1. Pb2TeS [R-3m], +1.5% biaxial strain in the (0001) plane: r²SCAN volume 30.9 Å³/atom
2. SnGe3Te4 [Cm], -1.2% biaxial strain in the (001) plane: MACE-MPA-0 (machine-learned potential) volume 29.5 Å³/atom
3. Zn4SeS3 [P-43m], at 15 GPa: GGA-PBEsol volume 17.3 Å³/atom
4. Ti3HfO8 [P-4m2]: r²SCAN volume 10.1 Å³/atom
5. SbZn3 [Pm-3m]: DFT-LDA volume 16.9 Å³/atom
6. niobium monoarsenide (NbAs) [I4_1md]: r²SCAN volume 17.6 Å³/atom; vs lab value: volume 17.39 Å³/atom (diffraction)
7. Au6Cs4S5 [P31m], +0.5% uniaxial strain along [0001]: r²SCAN volume 33.5 Å³/atom; vs lab value: unstrained Au6Cs4S5 (P31m): volume 32.04 Å³/atom (diffraction)
8. orthorhombic BaF2 [Pnma]: GGA-PBEsol volume 17.5 Å³/atom; vs lab value: BaF2 (Fm-3m): volume 19.86 Å³/atom (diffraction)
9. Co8TbSi3 [C2/c]: GGA-PBE volume 12.1 Å³/atom
10. TaBiSn2O6 [Fm-3m]: SevenNet-l3i5 (machine-learned potential) volume 15.6 Å³/atom
11. BaSnHf2O6 [I-42m]: GGA-PBE volume 14.4 Å³/atom
12. dhcp aluminium: GGA-PBEsol volume 16.2 Å³/atom; vs lab value: Al (Fm-3m): volume 16.60 Å³/atom (diffraction)
13. zinc monoselenide (ZnSe) [P4/nmm]: PBE+D3(BJ) volume 21.4 Å³/atom; vs lab value: ZnSe (F-43m): volume 22.76 Å³/atom (diffraction)
14. BiBa4Sb [I4mm]: GGA-PBEsol volume 41.9 Å³/atom
15. Ba3YNiO6 [R-3c]: PBE+U volume 16.2 Å³/atom
16. AlSc2N3 [C2/m]: PET-OMat-S (machine-learned potential) volume 10.6 Å³/atom
17. SnCsClIBr [P4/mmm]: r²SCAN volume 41.1 Å³/atom
18. RuTiZrSr3O9 [P3m1], -0.8% uniaxial strain along [0001]: GGA-PBEsol volume 12.5 Å³/atom
19. CdHgSe2 [R3m]: Stillinger-Weber (force field) volume 27.9 Å³/atom
20. Zr2W2S3Se5 [P3m1]: PBE+D3(BJ) volume 21.0 Å³/atom
21. 3R-calcium digermanide: r²SCAN volume 24.0 Å³/atom
22. AlGa2As2Sb [P3m1]: r²SCAN volume 24.8 Å³/atom
23. BiCuO3 [R-3c], at 6 GPa: PET-OMat-S (machine-learned potential) volume 13.1 Å³/atom
24. TiHfSi2O8 [Pmmm]: r²SCAN volume 9.7 Å³/atom
25. Ga6As5Sb [Cm]: WC volume 24.0 Å³/atom
26. Pb7Co2Er [I4/mmm]: GGA-PBE volume 25.6 Å³/atom
27. TaBiPb2O6 [Amm2]: GGA-PBEsol volume 16.6 Å³/atom
28. Ga2Fe3Mn3 [C2/m], +2.4% biaxial strain in the (010) plane: PET-OMat-S (machine-learned potential) volume 12.4 Å³/atom
29. GeSi5 [I-4m2]: GGA-PBEsol volume 20.4 Å³/atom
30. TaLi2AsO6 [R3], +2.4% biaxial strain in the (0001) plane: GGA-PBE volume 10.1 Å³/atom
31. AlCu [P-6m2], -2.25% uniaxial strain along [0001]: rVV10 volume 13.6 Å³/atom; vs lab value: unstrained AlCu (C2/m): volume 14.03 Å³/atom (diffraction)
32. fcc elemental iron: GGA-PBE (remark: not the ground state) volume 10.5 Å³/atom; vs lab value: volume 11.58 Å³/atom (diffraction)